Calculated properties

RbNaBi2Ti4O12 (space group Amm2) by LAK => calculated Eg^dir 3.200 eV
rhombohedral CGeSi8 (space group R3m), at the lattice parameters of SnSi8C by PET-MAD-S 1.6 (machine-learned potential) => arithmetic mean of the Voigt and Reuss shear moduli 55.53 GPa, Young's modulus E in the Hill approximation 133.6 GPa, elastic stiffness coefficient c11 143.1 GPa, elastic stiffness coefficient c12 43.45 GPa, elastic stiffness coefficient c13 28.73 GPa, elastic stiffness coefficient c33 189.5 GPa
trigonal La2LuO9Sc3 (space group P3m1), at the lattice parameters of La2Y3LuO9 by DFT-HSE06 => calculated Eg^dir 4.940 eV
Ru2TiNiAl4 (space group P4mm) by PET-OMat-S (machine-learned potential) => formation energy per atom -0.6 eV per atom
rhombohedral GeMgN2 (space group R-3m), [1-100] axis strained by +1%, remaining dimensions unchanged by WC => elastic strain energy 1.323 meV atom⁻¹, uniaxial stress σ (positive in tension) 4.308 GPa
MgPb2ZnTe4 (space group Pmm2) by AM05 => me* 0.29 m₀
rhombohedral BGaIn3P5 (space group R3m) by DFT-HSE06 => calculated bandgap 0.5 eV
cubic BeSe4Zn3 (space group P-43m), -1.5% [001] uniaxial strain by MS-B86bl => me* 0.15 m₀
Al6Te2Se3S (space group P3m1) by rev-vdW-DF2 => elastic stiffness coefficient c13 10.06 GPa, elastic stiffness coefficient c33 32.97 GPa, elastic stiffness coefficient c44 9.30 GPa, ν_VRH 0.244
trigonal GaO6ScW (space group P-31c) by DFT-PBEsol => elastic stiffness coefficient c33 215.3 GPa, elastic stiffness coefficient c44 84.88 GPa, ν_VRH 0.303, longitudinal wave velocity of the polycrystalline aggregate 6.596 km s⁻¹, polycrystalline transverse sound velocity 3.507 km s⁻¹, Debye temperature (elastic) 522.6 K
Ta4Rh4As3P (space group Pm) by PET-OMat-S (machine-learned potential) (remark: without LO-TO splitting) => highest Γ-point phonon frequency 377 cm⁻¹
rhombohedral Cl6FeIn2Pb (space group R-3) by MACE-MPA-0 (machine-learned potential) => elastic stiffness coefficient c44 10.42 GPa, ν_VRH 0.366, longitudinal wave velocity of the polycrystalline aggregate 2.998 km s⁻¹, polycrystalline transverse sound velocity 1.379 km s⁻¹, Debye temperature (elastic) 149.9 K
rhombohedral AgAu2Co3Cu2 (space group R3m) by DFT-HSE06 => calculated bandgap 0.0 eV
orthorhombic GeMgO3 (space group Pnma), at the lattice parameters of MgSiO3 by DFT-PBEsol => compression modulus 329 GPa [expt.: unstrained GeMgO3 (perovskite, Pnma): bulk modulus 229 GPa]
spinel Co3Se4 (space group Fd-3m) by DFT-PBEsol => softest optical mode frequency at q = 0 (negative if unstable) 94.59 cm⁻¹
trigonal CGe4Si7 (space group P3m1) by DFT-PBEsol => volume per atom 19 Å3/atom
cubic Ca6OTl2 (space group Fm-3m) by DFT-HSE06 => density of states within about 0.2 eV of the Fermi energy 0.883 states/eV per atom, elastic stiffness coefficient c11 9.03 GPa, elastic stiffness coefficient c12 47.34 GPa, elastic stiffness coefficient c44 35.13 GPa
B2 CoFe (space group Pm-3m), +4.5% biaxial strain in the (110) plane by DFT (LDA) => density of states within about 0.2 eV of the Fermi energy 0.917 states/eV per atom, mean Fermi speed 3.258 10⁵ m/s, spin polarisation near the Fermi level -64.98 %, maximum local spin moment 2.656 μB, MCA energy (positive for easy-axis anisotropy) -0.074 meV atom⁻¹, K_MCA (> 0 for an easy axis) -1.060 MJ/m³ [expt.: unstrained Fe0.5Co0.5 (B2, Pm-3m): ordered moment 3 μB (for Fe, ordered alloy, approximate value, polarised neutron diffraction); unstrained Fe0.5Co0.5 (alloy): magnetic anisotropy constant -0.0068 MJ/m³ (293 K, K1; composition in %)]
rhombohedral Cd2Ga3Zn3 (space group R32), +2% equibiaxial strain in (0001) by DFT-r2SCAN => volume per atom 18 Å3/atom
monoclinic Al2InNSb2 (space group Cm), at the lattice parameters of InGa2NSb2 by DFT-r2SCAN => density of states within about 0.2 eV of the Fermi energy 0.153 states/eV per atom
La2CdZnAs2O2 (space group P-4m2) by BEEF-vdW => compression modulus 63 GPa
MgZr4N5 (space group Immm) by DFT-PBEsol => Debye temperature (elastic) 733.0 K
tetragonal OsPt3Si4Y2 (space group P-4m2) by DFT-PBEsol => density of states within about 0.2 eV of the Fermi energy 0.323 states/eV per atom
trigonal NbS8SnTi2 (space group P3m1) by rVV10 => softest optical mode frequency at q = 0 (negative if unstable) 16.14 cm⁻¹
monoclinic C24H16N2 (space group P2_1/c) by rVV10 (remark: doubtful: the cell isn't fully relaxed) => formation energy per atom -0.1 eV per atom
tetragonal O4Sn2Zr (space group P4_2/mbc) by r2SCAN+D3(BJ)-ATM => me* 0.46 m₀
cubic BiC2La6Sb (space group Fm-3m) by DFT-r2SCAN => formation energy per atom -0.7 eV per atom
ZnAl2SnN4 (space group Cm) by r2SCAN+D3(BJ) => formation energy per atom -0.8 eV per atom
tetragonal FeMnNi6 (space group P4/mmm), +3.6% [110]/[001] shear strain by DFT-PBEsol => average nearest-neighbor distance 2.434 Å, shortest Ni–neighbor distance in the first coordination shell 2.420 Å, maximum first-shell bond length around nickel 2.537 Å
triclinic C14H10N4O4 (space group P-1), at 1.5 GPa by r2SCAN+rVV10 => volume per atom 9 Å3/atom [expt.: C14H10N4O4 (P-1) at ambient pressure: volume 10.53 Å³/atom (298 K, diffraction)]
monoclinic Au4K4PbSn (space group C2) by DFT-HSE06 => calculated bandgap 0.0 eV
C14 Co2Ta, -1% equibiaxial strain in (0001) by DFT-PBEsol => volume per atom 12 Å3/atom [expt.: unstrained Co2Ta (Fd-3m): volume 12.59 Å³/atom (diffraction)]